{"compound": "Hf2Ge", "space_group": "I4/mcm", "system": "-2.4% biaxial strain in the (001) plane", "method": "PET-OMAD-S (machine-learned potential)", "average volume per atom [Å^3/atom]": 18.3}
{"compound": "AlB2-type TiB2", "method": "DFT (PBEsol)", "C33 [GPa]": 472.6, "C44 [GPa]": 275.1, "polycrystalline Poisson's ratio ν (Hill average)": 0.121, "longitudinal sound speed in the polycrystalline material [km s⁻¹]": 11.66, "aggregate shear-wave velocity VS [km s⁻¹]": 7.657, "Debye temperature from elastic constants [K]": 1229, "observed": "C33 = 440 GPa (single crystal), C44 = 250 GPa (hexagonal, single crystal, 298 K), Poisson's ratio = 0.11 (polycrystal), longitudinal speed of sound = 10930 m/s (ceramic, about 1% porous, ultrasonic), transverse speed of sound = 7300 m/s, or 7.3 km/s (ceramic, about 1% porous, ultrasonic), Debye temperature = 1024 K"}